Simulation summary

| Compound | Symmetry | Case | experiment | Functional | Remark | Result |
|---|---|---|---|---|---|---|
| Rh₂In₃ | P3̄m1 | -1.6% uniaxial strain along [0001] | - | HISS | - | min. optical phonon freq. at Γ (imag. as negative) 108.6 cm^-1 |
| Ca₂CoNiIn₄ | Amm2 | - | - | r2SCAN | doubtful: a missing or small moment may come from starting with too little spin, or none | min. optical phonon freq. at Γ (imag. as negative) 77.73 cm^-1 |
| Zr₂PdIn | P4/mmm | - | - | PBEsol | - | min. optical phonon freq. at Γ (imag. as negative) 93.97 cm^-1; phonon-limited in-plane resistivity ρab at 300 K 25.64 μΩ·cm; c-axis ρe-ph at 300 K 22.96 μΩ·cm; λep 0.400; electron mean free path at 300 K 5.861 nm |
| AgGaPH | P3m1 | - | - | LDA | - | min. optical phonon freq. at Γ (imag. as negative) -46.51 cm^-1 |
| Zn₃C | R3̄m | - | - | PBEsol | - | min. optical phonon freq. at Γ (imag. as negative) 67.16 cm^-1 |
| chalcopyrite CuInTe₂ | - | -1% uniaxial strain along [100] | - | PET-OMAD-S (machine-learned potential) | - | min. optical phonon freq. at Γ (imag. as negative) 45.88 cm^-1 |
| Sn3InO | Pm-3m | +1% biaxial strain in the (001) plane | - | PBEsol | - | min. optical phonon freq. at Γ (imag. as negative) -178.5 cm^-1 |
| SrWF₆ | P312 | - | - | PET-MAD-S 1.6 (machine-learned potential) | - | min. optical phonon freq. at Γ (imag. as negative) 45.51 cm^-1 |
| Cd3N2 | P-3m1 | - | - | PBEsol | - | min. optical phonon freq. at Γ (imag. as negative) 77.89 cm^-1 |
| Ag₅Zn | Pmmm | - | - | r2SCAN | - | min. optical phonon freq. at Γ (imag. as negative) 38.51 cm^-1 |
| Mg₃Te₂Cl₂ | I2₁3 | - | - | PBE0-1/3+SOC | - | min. optical phonon freq. at Γ (imag. as negative) 37.56 cm^-1 |
| ordered Ga₀.₅Al₀.₅BP₂ | Amm2 | on the lattice of GaAlB2As4 | - | HSE06 | - | min. optical phonon freq. at Γ (imag. as negative) 120.4 cm^-1 |
| HfSiCSn | R3m | - | - | HSE06 | - | min. optical phonon freq. at Γ (imag. as negative) 21.51 cm^-1 |
| ordered Cd₀.₁₂₅Hg₀.₅Zn₀.₃₇₅S | R3m | - | - | Stillinger-Weber (force field) | - | min. optical phonon freq. at Γ (imag. as negative) 23.20 cm^-1 |
| TaGe₂ | P6₂22 | - | - | PET-OMAD-S (machine-learned potential) | - | min. optical phonon freq. at Γ (imag. as negative) 99.04 cm^-1 |
| Cd₃Se₂Te | P3m1 | +3% biaxial strain in the (0001) plane, other dimensions held | - | SevenNet-0 (machine-learned potential) | - | min. optical phonon freq. at Γ (imag. as negative) 19.84 cm^-1 |
| MgSiO₃ post-perovskite | - | - | MgSiO3 (Pbca): electronic permittivity 2.76 (along a, 60 K, polarised infrared reflectance); MgSiO3 (enstatite): refractive index 1.66 (at 589 nm, single listed value) | r²SCAN+D4 | - | min. optical phonon freq. at Γ (imag. as negative) 212.4 cm^-1; average electronic part of the relative permittivity 3.177; direction-averaged n(0) 1.782 |
| Mg3ZnAg2 | P4/mmm | - | - | PET-MAD-S 1.6 (machine-learned potential) | - | min. optical phonon freq. at Γ (imag. as negative) 80.75 cm^-1 |
| CaF₂ | Fm3̄m | - | thermal conductivity 9.2 W/(m K) (295 K) | r2SCAN | - | min. optical phonon freq. at Γ (imag. as negative) 272.7 cm^-1; directionally averaged lattice thermal conductivity κL at 300 K 12.38 W m⁻¹ K⁻¹ |
| CdCuOS | P4/nmm | -0.75% biaxial strain in the (100) plane | - | SevenNet-0 (machine-learned potential) | - | min. optical phonon freq. at Γ (imag. as negative) 35.42 cm^-1 |
| ScCuOSe | P4/nmm | - | - | PBEsol | - | min. optical phonon freq. at Γ (imag. as negative) 59.36 cm^-1; average electronic part of the relative permittivity 10.15; directionally averaged lattice thermal conductivity κL at 300 K 2.818 W m⁻¹ K⁻¹; lattice contribution to the thermal conductivity normal to the c axis at 300 K 3.711 W m⁻¹ K⁻¹; lattice thermal conductivity in the c direction at 300 K 1.032 W m⁻¹ K⁻¹; average lattice thermal conductivity of the isotopically pure crystal at 300 K 2.826 W m⁻¹ K⁻¹ |
| Ge₂BiSbSe₅ | Cm | - | - | PBEsol | - | min. optical phonon freq. at Γ (imag. as negative) -37.82 cm^-1 |
| W₂Co₃Al | Cmmm | -1.2% biaxial strain in the (001) plane | - | EAM (force field) | doubtful: it relaxed to a cell whose proportions differ from the given one's by over 8% | min. optical phonon freq. at Γ (imag. as negative) 49.94 cm^-1 |
| Co₂AuSi₂ | P4/mbm | - | - | MACE-MPA-0 (machine-learned potential) | - | min. optical phonon freq. at Γ (imag. as negative) 16.20 cm^-1 |
| K₂RbYI₆ | R3 | - | - | r2SCAN | - | min. optical phonon freq. at Γ (imag. as negative) 27.16 cm^-1; average electronic part of the relative permittivity 2.922; direction-averaged n(0) 1.710; birefringence n∥ − n⊥ relative to the optic axis 0.004 |
| Ti₂RuZn | P4/mmm | -2% uniaxial strain along [001] | - | PET-OMAD-S (machine-learned potential) | - | min. optical phonon freq. at Γ (imag. as negative) 149.2 cm^-1 |
| Rh₃PtGa₂ | P2/m | +3% biaxial strain in the (001) plane, other dimensions held | - | MACE-MPA-0 (machine-learned potential) | - | min. optical phonon freq. at Γ (imag. as negative) 31.44 cm^-1 |
| Cu2GeSTeSe | P21 | on the lattice of Cu2SnSTeSe | - | PBEsol | - | min. optical phonon freq. at Γ (imag. as negative) 49.51 cm^-1 |
| ordered Ba₂Zn₀.₅Cd₀.₅ | Cmmm | - | - | PBEsol | - | min. optical phonon freq. at Γ (imag. as negative) 38.59 cm^-1 |
| HfTiAgCu | P4mm | - | - | PBEsol | - | min. optical phonon freq. at Γ (imag. as negative) 118.9 cm^-1; phonon-limited in-plane resistivity ρab at 300 K 15.08 μΩ·cm; c-axis ρe-ph at 300 K 19.82 μΩ·cm; λep 0.266; electron mean free path at 300 K 7.704 nm |
| Si₂Ge₃C | Imm2 | at 10 GPa | - | LDA | - | min. optical phonon freq. at Γ (imag. as negative) 82.47 cm^-1 |
| Se | P4₂/mnm | - | - | r²SCAN+D3(BJ) | - | min. optical phonon freq. at Γ (imag. as negative) -43.06 cm^-1 |